First-principles data

[PBEsol] rhombohedral CaSrPI [R3m]: frequency of the lowest Γ-point optical mode (negative values denote imaginary frequencies) = 64.88 cm⁻¹, orientationally averaged electronic relative permittivity εr,∞ = 6.106, isotropic average of the lattice thermal conductivity tensor at 300 K = 1.984 W/(m K), in-plane (⊥ c) lattice thermal conductivity at 300 K = 2.327 W/(m K), c-axis phonon thermal conductivity κph at T = 300 K = 1.296 W/(m K), mean κ_lat of the monoisotopic crystal at T = 300 K = 1.990 W/(m K)
[PBEsol] orthorhombic Al₂BaO₄ [Ama2]: frequency of the lowest Γ-point optical mode (negative values denote imaginary frequencies) = 37.72 cm⁻¹, orientationally averaged electronic relative permittivity εr,∞ = 3.089, orientationally averaged refractive index in the long-wavelength limit = 1.758; vs measured: Al2BaO4 (P63): refractive index = 1.683 (at 589 nm)
[r2SCAN] orthorhombic PtCo₂FeB₂ [Fmm2]: volume per atom = 9.8 Å³ per atom
[BEEF-vdW] trigonal VHf₃Ta₂C₃ [P3m1]: volume per atom = 14.6 Å³ per atom
[PBEsol+SOC] trigonal Ni₂AgRu₃ [P3m1]: electronic density of states near the Fermi level (within about 0.2 eV) = 1.097 states/eV per atom, highest spin moment of any atom = 0.369 Bohr magnetons, largest orbital moment magnitude on any atom = 0.047 Bohr magnetons
[HSEsol] Mg2Zr2Au2AgZn [P-4m2]: calculated band-gap energy = 0.00 eV
[WC] cubic BAs [F-43m], -2% uniaxial strain along [001]: calculated smallest direct gap = 3.030 eV; vs measured: unstrained BAs (zinc blende, F-43m): smallest direct gap = 4.12 eV (300 K, spectroscopic ellipsometry)
[TASK] wurtzite AlAs [P63mc]: calculated smallest direct gap = 3.196 eV; vs measured: AlAs (zincblende, F-43m): smallest direct gap = 3.14 eV (300 K, transmission)
[r2SCAN] orthorhombic Zn₃BaO₄ [Cmmm] (remark: doubtful): hole effective mass (harmonic mean over directions) = 0.833 m0
[r2SCAN] Sc6In3PN2 [C2/m]: electronic density of states near the Fermi level (within about 0.4 eV) = 0.405 states/eV per atom
[LC-ωPBE] trigonal Sn₂HfO₆ [P-31m], +1.2% axial strain in the [0001] direction: calculated band-gap energy = 10.70 eV
[PBEsol] Mg4HgO5 [I4/m]: K0 = 151 GPa
[r2SCAN] monoclinic HfSi₃O₈ [C2/m]: average distance from the Hf site to its 6 nearest neighbors = 2.032 Å
[PBEsol] CrIr3 [Pm-3m]: frequency of the lowest Γ-point optical mode (negative values denote imaginary frequencies) = 125.9 cm⁻¹
[r²SCAN+D3(BJ)] tetragonal Pd₄S [P-42₁c]: volume per atom = 14.6 Å³ per atom
[LDA] orthorhombic AuRb₂As [Cmcm]: volume per atom = 29.6 Å³ per atom